Ni1 S1 [Fm-3m, #225] (uniaxial strain ε = +3% along [111]) was studied in GGA-PBE, where its volume equals 13.4 Å³ per atom. Experiment gives unstrained Ni1 S1 (R3m) a volume of 13.96 Å³/atom (diffraction).

Ba1 Nb3 O6 [R3m, #160] was studied in r²SCAN, where its volume equals 12.4 Å³ per atom. Measurements on it find a volume of 13.19 Å³/atom (diffraction).

C5 Si3 Ti2 [R3m, #160] was studied in GGA-PBEsol, where its calculated smallest direct gap equals 1.036 eV.

Mo2 N6 W1 Zr3 [P3m1, #156] (under 10 GPa pressure) was studied in r²SCAN, where its calculated band gap equals 0.00 eV.

As4 Ga5 P1 [R3m, #160] was studied in GGA-PBE, where its lattice constant a equals 4.030 Å, its lattice constant c equals 49.35 Å, its density equals 4.876 g/cm³, its mean distance to the nearest neighbour equals 2.454 Å, its shortest distance from P to its first shell of neighbours equals 2.389 Å and its longest distance from P to its first shell of neighbours equals 2.443 Å.

Mg1 O3 Si1 [C2/m, #12] (uniaxial strain ε = +0.75% along [010]) was studied in GGA-PBEsol, where its mean electron effective mass equals 0.42 electron masses.

Within SevenNet-l3i5 (machine-learned potential), Cd2SSe [P3m1] (at 2 GPa) is found to have a lowest optical phonon at the zone centre (negative if imaginary) of 34.17 cm⁻¹.

Al4 In1 [I4/mmm, #139] was studied in vdW-DF-cx, where its density of states within about 0.2 eV of the Fermi level equals 0.430 states/eV per atom.

Within GGA-PBE, Al1 In1 N2 [I-42d, #122] is found to have a lattice constant a of 4.742 Å, a lattice constant c of 9.275 Å, a density of 5.409 g/cm³, a mean distance to the nearest neighbour of 1.981 Å and a shortest distance from In to another atom of 2.179 Å.

Within DFT-LDA, Ga1 In1 O3 [R3c, #161] is found to have a volume of 10.9 Å³ per atom. Experimentally, Ga1 In1 O3 (P63/mmc) has a volume of 11.42 Å³/atom (diffraction).

Within GGA-PBE, Ge3Si3N8 [Cc] (+3% biaxial strain in the (010) plane, other dimensions held) is found to have a mean distance to the nearest neighbour of 1.810 Å, a shortest distance from Ge to its first shell of neighbours of 1.848 Å and a longest distance from Ge to its first shell of neighbours of 1.922 Å.

Within DFT-LDA, PtNiGe2 [P21/m] (+1.5% biaxial strain in the (001) plane) is found to have a density of states within about 0.2 eV of the Fermi level of 0.337 states/eV per atom.

Within DFT-LDA, CaCu5-type LaCo5 [P6/mmm, #191] ((0001) in-plane biaxial strain of -2%) is found to have a net magnetic moment of 1.09 μB per atom. Experimentally, unstrained LaCo5 (P6/mmm) has a net moment of 1.41 μB/atom (at 4.2 K, by magnetisation measurements).

Within PET-OMat-S (machine-learned potential), Pb3 S1 Te2 [I4/mmm, #139] ((001) in-plane biaxial strain of +1.6%) is found to have an energy relative to the unstrained cell of 5.282 meV/atom and a mean in-plane stress, positive in tension of 1.536 GPa.

Within PET-MAD-S 1.6 (machine-learned potential), Al3 Ga3 N5 P1 [P3m1, #156] is found to have a volume of 12.2 Å³ per atom.

Within r²SCAN, Si3 Sn1 [P3m1, #156] (under 3 GPa pressure) is found to have a calculated band gap of 0.00 eV.

PaOBr3 [C2/m] was studied in CHGNet 0.3.0+D3(BJ) (machine-learned potential), where its volume equals 29.2 Å³ per atom. Experimentally, PaOBr3 (C2/m) has a volume of 27.98 Å³/atom (diffraction).

Within GGA-PBE, Na2 Sr1 V4 [Ima2, #46] is found to have a lattice constant a of 12.46 Å, a lattice constant b of 17.82 Å and a lattice constant c of 6.644 Å.

Pt1 Sn2 Te6 [P-3m1, #164] was studied in DFT-LDA (remark: doubtful: it includes the strain energy of another functional's geometry), where its formation energy equals -0.23 eV per atom.

Within GGA-PBEsol, HfZrSe4 [P21/c] is found to have an energy relative to the P-4m2 structure of -134.8 meV/atom.

Nb1 V1 [Cmmm, #65] ((010) in-plane biaxial strain of +2.4%) was studied in GGA-PBEsol, where its volume equals 15.6 Å³ per atom.

Within revPBE, Pt2 S7 Se1 Ti2 [Cm, #8] (remark: doubtful: it includes the strain energy of another functional's geometry) is found to have a formation energy of -0.70 eV per atom.

Mg1 O2 Sn1 [P21/m, #11] ((001) in-plane biaxial strain of -1%) was studied in PBE+D3(BJ), where its energy relative to the unstrained cell equals 0.524 meV/atom and its mean in-plane stress, positive in tension equals -0.578 GPa.

Within r²SCAN, TiRuIrAl [P4mm] (+2.4% biaxial strain in the (110) plane) is found to have a lowest optical phonon at the zone centre (negative if imaginary) of 125.1 cm⁻¹.

Re1 Se4 Te4 W3 [P3m1, #156] was studied in r²SCAN (remark: doubtful: it includes the strain energy of another functional's geometry), where its formation energy equals -0.22 eV per atom.

Within r²SCAN, rocksalt AgBr [Fm-3m, #225] ((111) plane strained biaxially by +1%, remaining dimensions unchanged) is found to have a lowest optical phonon at the zone centre (negative if imaginary) of 74.71 cm⁻¹.

Within GFN1-xTB (tight binding), C1 Hf1 N5 Ti5 [Cm, #8] (uniaxial strain ε = -1% along [100]) is found to have a volume of 9.4 Å³ per atom.

10H-SiC [P3m1, #156] ((0001) in-plane biaxial strain of +1.2%) was studied in GGA-PBEsol, where its static dielectric constant equals 10.7. Experimentally, unstrained SiC (4H, P63mc) has a static permittivity of 10 (300 K).

Within MACE-MPA-0 (machine-learned potential), CsAlSe2 [Fd-3m] is found to have a longitudinal speed of sound in a polycrystal of 3.167 km/s, a transverse speed of sound in a polycrystal of 1.084 km/s and an elastic Debye temperature of 107.5 K.

Within rigid-ion Morse (force field), GeO2 [Pa-3] is found to have a lowest optical phonon at the zone centre (negative if imaginary) of 175.9 cm⁻¹.

A sheet of BSb was studied in revPBE+D3(BJ), where its mean in-plane Young's modulus of the sheet equals 90.47 N/m.

C1 O5 Sb2 [Imm2, #44] (under 1.5 GPa pressure) was studied in SevenNet-0+D3(BJ) (machine-learned potential), where its volume equals 12.7 Å³ per atom.